Computed values

r²SCAN run on stannic oxide (SnO2) (space group I4/m) finished: calculated bandgap = 2.62 eV; vs lab value: SnO2 (rutile, P42/mnm): band gap = 3.5 eV
GGA-PBEsol run on MnO4Pt (space group I41md) (remark: not the ground state) finished: calculated bandgap = 0.00 eV
optB88-vdW run on F6SrZn2 (space group P-31m), -1% uniaxial strain along [1-100] finished: calculated bandgap = 4.67 eV
r2SCAN+D3(BJ)+SOC run on Na2Ga2SeTe3 (space group C2) finished: calculated bandgap = 1.99 eV
DD-RSH-CAM run on Sr2Sn (space group Fm-3m) finished: calculated bandgap = 0.94 eV
HSEsol+SOC run on AsBGa2InP3 (space group Cm) finished: calculated bandgap = 0.93 eV
DFT-LDA run on YHfB4 (space group P6/mmm) finished: calculated bandgap = 0.00 eV
HSE run on Bi2LaLi2Na (space group P-3m1) finished: calculated bandgap = 0.48 eV
LDA (VWN) run on InTi2W (space group P4/mmm) finished: calculated bandgap = 0.00 eV
HISS run on Mg2ZnCd3Se3Te3 (space group Cm) finished: calculated bandgap = 1.87 eV
HSE run on As6Ga5In (space group P-4m2) finished: calculated bandgap = 1.10 eV
HSE run on AgI2O6Rb (space group Pm), on the lattice of RbKI2O6 finished: calculated bandgap = 3.88 eV
r²SCAN run on PtCuAl2 (space group I-4m2) finished: calculated bandgap = 0.00 eV
HSE run on Sc2ZrTe4 (space group Cmmm) finished: calculated bandgap = 0.00 eV
HSE run on magnesium germanium nitride (MgGeN2) (space group I-42d), at 3 GPa finished: calculated bandgap = 4.11 eV; vs lab value: MgGeN2 (Pna21): band gap = 4.28 eV (film, optical transmittance)
HISS run on BaMn2Bi2 (space group P-3m1) (remark: not the ground state; doubtful) finished: calculated bandgap = 0.31 eV
HSE run on Ba2Bi2O2Te3 (space group C2/m) finished: calculated bandgap = 1.69 eV
r²SCAN run on Ga2Pd2ScZn (space group P-3m1) finished: calculated bandgap = 0.00 eV
LC-ωPBE run on Au2SiTe4Zn (space group I-4) finished: calculated bandgap = 5.29 eV
rev-vdW-DF2 run on 18R-zinc(II) sulfide (space group R3m) finished: calculated bandgap = 1.89 eV; vs lab value: ZnS (sphalerite, F-43m): band gap = 3.6 eV
HSEsol run on NbWCN (space group Pmn21) finished: calculated bandgap = 0.00 eV
DSH run on lanthanum(III) sulfide (La2S3) (space group P-3m1) finished: calculated bandgap = 3.51 eV; vs lab value: La2S3 (phase not stated): band gap = 2.77 eV
WC run on Mn3Mo (space group Immm), -2.4% biaxial strain in the (001) plane, other dimensions held finished: calculated bandgap = 0.00 eV
DD-r2SCANH run on AlIn2N3 (space group P-3m1), at 3 GPa finished: calculated bandgap = 2.56 eV
rVV10 run on AlPd2SrTi (space group I-4m2) finished: calculated bandgap = 0.00 eV
WC run on BaPbS2 (space group Pm) finished: calculated bandgap = 1.12 eV
HISS run on CSiW2 (space group Imm2) finished: calculated bandgap = 0.00 eV
DFT-LDA run on Rh2ScSi2 (space group I4/mmm), on the lattice of ScCu2Si2 finished: calculated bandgap = 0.00 eV
HSE run on Ag2SeTe2 (space group C2/m), +3.6% shear strain between [100] and [010] finished: calculated bandgap = 0.00 eV
PBE0 run on ullmannite-type IrSSb finished: calculated bandgap = 3.06 eV
r2SCAN+D3(BJ) run on AcHgO6I (space group P312), -3% biaxial strain in the (0001) plane finished: calculated bandgap = 2.25 eV
TASK run on Ba2BiHgSb (space group P21/m) finished: calculated bandgap = 0.00 eV